DFT results

ordered Al2Sb0.5P0.5Bi (space group I-4, No. 82) by MACE-MPA-0 (machine-learned potential) (remark: without LO-TO splitting) -> ω_max(Γ) 342 cm^-1
N2TiY (space group R-3m, No. 166) by r2SCAN -> lattice parameter a 3.196 Å, c 15.91 Å, density 5.834 g/cm³, average nearest-neighbor distance 2.227 Å
C49 Si2Ti by HSE06 -> lowest ω_opt(Γ) (< 0 if imaginary) 199.5 cm^-1
CoZr2 (space group I4/mcm, No. 140) by HSE03 -> density of states within about 0.2 eV of the Fermi energy 0.807 states/eV per atom
NbTiV4 (space group F-43m, No. 216) by SevenNet-0 (machine-learned potential) -> ΔH_f -0.03 eV/atom
CoO12Sc6 (space group R-3, No. 148) by r2SCAN -> ΔH_f -3.12 eV/atom
LaGaAl (space group P63/mmc) by PBEsol -> density of states within about 0.2 eV of the Fermi energy 0.649 states/eV per atom, G_VRH 52.05 GPa, VRH Young's modulus 125.0 GPa, elastic stiffness constant C11 157.9 GPa, elastic stiffness constant C12 39.97 GPa, elastic stiffness constant C13 41.01 GPa
BiBr6MgRb (space group P312, No. 149) by r2SCAN -> cell volume per atom 37.8 Å³/atom
MgTaZn2 (space group Fm-3m, No. 225) by r2SCAN -> density 8.660 g/cm³, average nearest-neighbor distance 2.756 Å, lattice parameter a 6.364 Å, mean distance between the tantalum site and the 8 closest atoms 2.756 Å
wurtzite MgTe (space group P63mc) by BLYP -> cell volume per atom 36.3 Å³/atom [experimental value: volume 32.42 Å³/atom (diffraction)]
InGa (space group P4/mmm) by LDA (remark: doubtful) -> average electron speed at the Fermi level 15.16 10⁵ m/s
AuCaPdZn (space group R3m, No. 160), on the lattice of CaPdCuZn by r2SCAN -> ρ_ph(300 K) in the ab plane 9.625 micro-ohm cm, 300 K lattice-scattering resistivity along c 25.30 micro-ohm cm, electron-phonon interaction constant lambda 0.358, electron mean free path (EMFP) at room temperature 11.23 nm
MoSi2 (space group P4/mmm, No. 123) by PBEsol+DMFT -> largest screened d-shell local moment in the paramagnetic phase 0.131 μ_B, max. instantaneous d moment 1.701 μ_B, quasi-particle mass in units of the bare band mass 1.094
CuSn4 (space group Ccce), +2% uniaxial strain along [010], other dimensions held by PBEsol -> calculated energy gap 0.00 eV
W3MoSe4Te4 (space group Pmm2) by HSE06 -> calculated direct band gap 1.352 eV
NiO4Sr3 (space group R-3c, No. 167) by PET-OMat-S (machine-learned potential) -> elastic stiffness constant C44 42.06 GPa, maximum zone-centre vibrational frequency of the computational cell 597.3 cm^-1, Poisson's ratio (Voigt–Reuss–Hill average) 0.281, longitudinal sound velocity v_l (polycrystalline) 5.243 km s⁻¹, polycrystalline shear wave velocity 2.894 km s⁻¹, Debye temperature derived from elastic moduli 381.1 K
BiC2O3 (space group C2/m, No. 12), -2.4% biaxial strain in the (100) plane, other dimensions held by TPSSh -> calculated energy gap 3.06 eV
CdPSeTl (space group R3m, No. 160) by PET-MAD-S 1.6 (machine-learned potential) -> cell volume per atom 28.3 Å³/atom
ordered HfIn0.5Ga0.5 (space group Amm2, No. 38) by PBEsol -> density of states within about 0.2 eV of the Fermi energy 0.553 states/eV per atom, average electron speed at the Fermi level 5.515 10⁵ m/s, G_VRH 54.68 GPa, VRH Young's modulus 141.8 GPa, Drude plasma energy ħω_p averaged over directions 4.950 eV, orientation-averaged ρλ product 12.11 10⁻¹⁶ Ω m²
AgAuMgZr (space group F-43m, No. 216) by EAM (force field) -> cell volume per atom 19.5 Å³/atom
β-ZrSi (space group Cmcm), -1.2% uniaxial strain along [010] by HISS -> calculated energy gap 0.00 eV [experimental value: unstrained ZrSi (phase not stated): band gap 0 eV (metallic, no gap)]
GeSiSn (space group P3m1, No. 156), +2% biaxial strain in the (0001) plane by HSE06 (remark: without LO-TO splitting) -> ω_max(Γ) 457 cm^-1
RuRh7 (space group Fm-3m) by r2SCAN -> cell volume per atom 13.7 Å³/atom
Au5Mn (space group Cmmm, No. 65) by r2SCAN -> density 16.72 g/cm³, average nearest-neighbor distance 2.863 Å, lattice parameter a 4.096 Å, lattice parameter b 12.39 Å, c 4.070 Å, mean distance between the manganese site and the 12 closest atoms 2.875 Å
SeAsPO6F2 (space group P3) by LDA -> cell volume per atom 12.8 Å³/atom
Cu2SnCl6 (space group R3), +3% biaxial strain in the (0001) plane by rVV10 (remark: without LO-TO splitting) -> ω_max(Γ) 256 cm^-1
As2CaCs2Mg (space group P-4m2, No. 115) by vdW-DF3-opt1 -> cell volume per atom 32.3 Å³/atom
hexagonal Sc3In (space group P63/mmc) by r2SCAN (remark: doubtful) -> ρ(300 K) 108.8 micro-ohm cm
AlC2SbZr4 (space group P-6m2, No. 187) by r2SCAN -> ΔH_f -0.85 eV/atom
β-Sn (space group I41/amd, No. 141), +1% uniaxial strain along [001] by LDA+SOC -> lowest ω_opt(Γ) (< 0 if imaginary) 47.25 cm^-1
Cl4Cs2I2Te (space group I4/mmm, No. 139), at 3 GPa by r2SCAN -> calculated energy gap 1.63 eV
CHf2In (space group R3m, No. 160) by TM -> calculated energy gap 0.00 eV [experimental value: CHf2In (211 MAX phase, P63/mmc): band gap 0 eV (a metal, no gap)]